MnCrO4 (space group P1) | r2SCAN+U | enthalpy of formation: -1.90 eV atom⁻¹
RbAgHfTe<sub>3</sub> (space group #63) | r2SCAN+rVV10 | shear modulus G: 19 GPa | E: 48 GPa
LiLuO2 (space group I41/amd) | PBEsol ΔSCF, scaled to measurement | estimated lowest 4f→5d absorption energy of Ce³⁺: 3.21 eV
Ti<sub>2</sub>CO (space group #166) | DFT-PBE | net magnetization: 0.00 μB/atom
UOsSi (space group Pnma) | DFT-r2SCAN | enthalpy of formation: -0.52 eV atom⁻¹
YHfN<sub>2</sub> (space group #227) | DFT-r2SCAN | D<sub>calc</sub>: 9.52 g/cm^3 | cohesive energy: 6.99 eV atom⁻¹ | DOS at the Fermi level: 0.203 per eV per atom
BaGd2Te4 (space group Pnma) | r2SCAN+rVV10 | maximum magnetic moment on an individual atom: 7.02 Bohr magnetons | net magnetization: 0.00 T | energy gain of the FM state over the most stable alternative spin configuration: -1 meV per magnetic atom
K<sub>6</sub>BiSb (space group #225) | DFT-r2SCAN | average volume per atom: 40.8 Å3/atom
PtTeCl (space group #2), spin-restricted | r2SCAN+D4 | enthalpy of formation: -0.47 eV atom⁻¹
Fe<sub>2</sub>VO<sub>4</sub> (space group #74) | r2SCAN+U | net magnetization: 0.14 μB/atom; vs observed: Fe2VO4 (spinel, Fd-3m): saturation moment per atom = 0.103 μB (4.2 K)
Cs2CuSb (space group Cmcm) | HSEsol | calculated smallest direct gap: 1.91 eV | D<sub>calc</sub>: 4.81 g/cm^3 | formation energy with respect to competing phases: -14 meV atom⁻¹
SrPt<sub>2</sub>Ge<sub>2</sub> (space group #139) | DFT-r2SCAN | D<sub>calc</sub>: 10.23 g/cm^3 | cohesive energy: 4.98 eV atom⁻¹ | DOS at the Fermi level: 0.37 per eV per atom
TlRhSn<sub>2</sub>S<sub>6</sub> (space group #12) | r2SCAN+rVV10 | energy liberated on incorporation of O<sub>2</sub>: 4.19 eV per molecule | first-step gravimetric O<sub>2</sub> capacity: 6.5 %
LuTiBi (space group I4/mmm) | DFT-r2SCAN | average volume per atom: 24.2 Å3/atom
V<sub>2</sub>Rh<sub>4</sub>GeAs (space group #123) | DFT-PBE | average volume per atom: 14.0 Å3/atom
Ca<sub>2</sub>CrO<sub>3</sub> (space group #71) | DFT-HSE06 | average volume per atom: 12.8 Å3/atom